DFT results

GGA-PBE predicts that a (010)-oriented surface of orthorhombic magnesium germanium nitride (space group No. 33) (13.3 Å film) has an average distance from each atom to its closest neighbor of 1.902 Å, a film thickness measured between the outermost atomic centers of 11.96 Å and a shortest nearest-neighbor distance of 1.758 Å. DFT-LDA predicts that ordered BaZn0.75Cd0.25OSe (space group No. 6) (remark: doubtful: it includes the strain energy of another functional's geometry) has a mixing energy relative to BaZnOSe and BaCdOSe in the Pm structure of 3.516 meV/atom. AM05 gives Ga4Al4N4AsP3 (space group No. 160) a D(E) averaged from about 0.4 eV below to about 0.4 eV above EF of 0.092 states/eV per atom. GGA-PBEsol gives TiSnO4 (space group No. 31) a unit-cell edge length a of 3.077 Å, a unit cell dimension b of 9.392 Å and a c lattice constant of 4.685 Å. DFT-LDA predicts that Ga_B^{×} in GaBP2 (space group No. 160) (28-atom cell, from the pure elements) (remark: doubtful: it includes the strain energy of another functional's geometry) has a defect formation energy of -0.75 eV. TPSS gives NbVC (space group No. 156) (remark: doubtful: the average over energy may be far from the value at the Fermi level itself, and can even change the other way) a D(E) averaged from about 0.4 eV below to about 0.4 eV above EF of 0.599 states/eV per atom. DFT-LDA gives a (110)-oriented surface of CoRh (space group No. 123) (3.8 Å film) a magnetization M of 0.95 Bohr magnetons per atom. PBE+D3(BJ) gives Zn4Te3Se (space group P-43m) a harmonic average of the effective mass of holes over crystal directions of 0.187 m_e, a G_Hill of 23.72 GPa, a VRH Young's modulus of 61.75 GPa, an ω_max(Γ) of the simulation cell of 198.2 cm^-1, a mixing energy relative to ZnTe and ZnSe in the F-43m structure of 14.87 meV/atom and a ν_VRH of 0.301. PBE+D3(BJ) gives alpha-quartz germanium dioxide (space group No. 154) (remark: doubtful: it includes the strain energy of another functional's geometry) a formation energy of -1.58 eV atom⁻¹. When GeO2 (P3221) is measured, the formation enthalpy is -537.6 kJ/mol, or -1.857 eV/atom (hexagonal). GGA-PBE predicts that a (100)-oriented surface of calcium diantimonide (space group No. 63) (6.8 Å film) has a calculated VBM–CBM gap of 0.00 eV. Experimentally, bulk CaSb2 (P21/m) has a band gap of 0 eV (a metal, no gap). revPBE predicts that a (110)-oriented surface of TiPtSi (space group No. 216) (8.3 Å film) has an E_vac − E_VBM of 4.04 eV. r²SCAN gives a (001)-oriented surface of TiGeSi (space group No. 15) (6.5 Å film) a D(E) averaged from about 0.2 eV below to about 0.2 eV above EF of 0.877 states/eV per atom. PET-OMat-S (machine-learned potential) predicts that a (100)-oriented surface of Ag2CuSn (space group No. 31) (9.2 Å film) has an E_surf of 0.62 J/m2. GGA-PBE gives V_Te^{×} (next to 1 Pd and 2 Pt) in PtPdTe2Se2 (space group No. 6) (24-atom cell, from the pure elements) (remark: doubtful: it includes the strain energy of another functional's geometry) a defect formation energy of 1.32 eV. rev-vdW-DF2 gives a freestanding sheet of Fe2VSe4 (space group No. 12) (2 layers) a magnetization M of 0.89 Bohr magnetons per atom. GGA-PBEsol predicts that K2MnV2O7 (space group P-421m) has a formation energy of -2.27 eV atom⁻¹. GGA-PBEsol gives Cu_Mg (8-fold site) in ordered LiMg0.75Cd0.25 (space group No. 166) (1 in 12) a D(E) averaged from about 0.4 eV below to about 0.4 eV above EF of 0.372 states/eV per atom. GGA-PBEsol gives Tl3AsSeS2 (space group No. 8) a calculated VBM–CBM gap of 0.76 eV. HSE06@PBE gives a (100)-oriented surface of Sn2ZnO3 (space group No. 12) (4.4 Å film) an E_vac − E_VBM of 5.23 eV. DFT-LDA predicts that a (010) film of CoFe (about 10 Å thick ({110} on the underlying cubic axes), with Ti for the outermost Fe) has a D(E) averaged from about 0.2 eV below to about 0.2 eV above EF of 1.136 states/eV per atom, a DOS spin polarization near EF of -37.19 % and a maximum local spin moment of 2.556 μ_B. PBE+D3(BJ) gives a freestanding sheet of ordered W0.5Mo0.5S2 (space group No. 51) (4 layers) a cleaving energy of 0.56 J/m2. r2SCAN+D3(BJ) gives hexagonal GaTe (space group P63/mmc) a volume of 30.3 Å^3/atom. In experiments on GaTe (C2/m), the volume is 29.94 Å³/atom (diffraction). DFT-LDA gives a (010)-oriented surface of ordered SnSi1.5Ge1.5C (space group No. 8) (3.8 Å film) an E_vac − E_VBM of 4.92 eV. DFT-LDA predicts that a freestanding sheet of CuSnO2 (space group No. 99) (1 layer) (remark: doubtful: it includes the strain energy of another functional's geometry) has a formation energy of -0.95 eV atom⁻¹.